DFT results

Crystal & Symmetry & System & measured & Functional & Result \\
\hline
ZrNb7N8 & #47 & - & - & PBEsol & calculated density 8.325 g/cc; avg. NN distance rNN 2.184 Å; unit-cell parameter a 3.112 Å; cell parameter along the b axis 6.226 Å; c lattice constant 8.788 Å; average of the 6 shortest interatomic distances from the Zr site 2.221 Å \\
IrPt2 & #71 & - & - & PBE & volume 15.2 Å3/atom \\
W2MoSi6 & C222 & +1% biaxial strain in the (010) plane & - & PBEsol & E_strained − E_unstrained 4.208 meV/atom; direction-averaged in-plane stress σip (positive for tension) 5.085 GPa \\
InAlP2 & #8 & - & Al0.5In0.5P (alloy, F-43m): smallest direct gap 2.69 eV (film, 5 K) & r2SCAN+rVV10 & calculated direct band gap 1.963 eV \\